r²SCAN+rVV10 run on Ni3CdGe4O8 (space group Pm) (remark: not the ground state) finished: calculated band gap = 0.00 eV
DFT-PBE run on K2CuBiBr6 (space group Fm-3m) finished: calculated band gap = 0.62 eV
DFT-PBE run on NbWTi2O8 (space group P2/m), -1% biaxial strain in the (010) plane finished: calculated band gap = 0.00 eV
DFT-PBE run on manganese silicon nitride (MnSiN2) (space group Cm), -4.5% uniaxial strain along [001] finished: calculated band gap = 0.00 eV [observed: unstrained MnSiN2 (Pna21): band gap = 3.5 eV (powder, diffuse reflectance)]
B3LYP run on GaIn2AlO6 (space group R3) finished: calculated band gap = 4.21 eV
DFT-PBEsol run on GaAlN2 (space group Pmn21), -1.5% biaxial strain in the (100) plane finished: calculated band gap = 3.09 eV
DFT-PBE run on orthorhombic barium hydride finished: calculated band gap = 2.85 eV
DFT-r2SCAN run on V10Sn3Si3 (space group P-62m), -2.4% biaxial strain in the (10-10) plane finished: calculated band gap = 0.00 eV
r²SCAN0 run on InAlN2 (space group P-6m2), on the lattice of ScAlN2 finished: calculated band gap = 2.93 eV [observed: Al0.5In0.5N (alloy, wurtzite, P63mc): optical gap = 2.56 eV (film, sputtered on sapphire, degenerate n-type 10^20-10^21 cm-3, Burstein-Moss shifted)]
PBE+D3(BJ) run on strontium hydride iodide (SrHI) (space group P4/nmm) finished: calculated band gap = 3.09 eV
HSE06@PBE run on ZrMoO5 (space group I4mm), at 12 GPa finished: calculated band gap = 3.00 eV
PBEsol+D3 run on CaAl2Si2 (space group P-3m1), +3% biaxial strain in the (0001) plane finished: calculated band gap = 0.00 eV [observed: unstrained CaAl2Si2 (CaAl2Si2 type, P-3m1): band gap = 0 eV (a metal, no gap)]